| crystal | symmetry | system | functional | volume [Å³ per atom] | experiment |
|---|---|---|---|---|---|
| strontium titanium trioxide (SrTiO3) | P63/mmc, hexagonal | uniaxial [1-100] strain of +1% | PBEsol | 12.2 | unstrained SrTiO3 (Pm-3m): volume = 11.91 Å³/atom (diffraction) |